Computed values

Crystal & Space group & Theory & V/N [Å3/atom] & observed \\
\hline
RuB3 & P-6m2 & r²SCAN & 8.2 & - \\
cesium bismuthide & Fm$\bar{3}$m & r2SCAN+rVV10 & 49.0 & - \\
Bi$_2$Mn$_2$O$_7$ & I$\bar{4}$2d & r2SCAN+U & 12.0 & - \\
SrAlSn & P63/mmc & r²SCAN & 28.8 & - \\
HfVO$_4$ & Pca2$_1$ & r2SCAN+U & 10.6 & - \\
Ag3Sn & I4/mmm & r2SCAN+rVV10 & 18.5 & Ag3Sn (Pmmn): volume = 18.49 Å³/atom (diffraction) \\
TiV$_2$Ni$_6$ & Immm & r²SCAN & 11.5 & - \\
Sr$_3$V$_2$MoO$_9$ & P4/mmm & r²SCAN & 11.8 & - \\
TlNO3-III & Pnma & r²SCAN & 15.1 & volume = 15.61 Å³/atom (300 K, diffraction) \\
TaWSe & P4/nmm & optB86b-vdW & 18.4 & - \\
LiPd$_3$H$_4$ & Pbam & GGA-PBEsol & 8.4 & - \\
inverse Heusler Fe$_2$CoGa & - & OFR2 & 11.3 & Fe2CoGa (Fm-3m): volume = 11.99 Å³/atom (diffraction) \\
Rb2Pt2Ge & Immm & r²SCAN & 26.2 & - \\
Ag$_2$CdSnTe$_4$ & Pc & r²SCAN & 34.0 & - \\
TlYS$_2$ & R$\bar{3}$m & r2SCAN+rVV10 & 25.8 & - \\
RbCrV$_3$O$_8$ & Cm & r2SCAN+U & 11.3 & - \\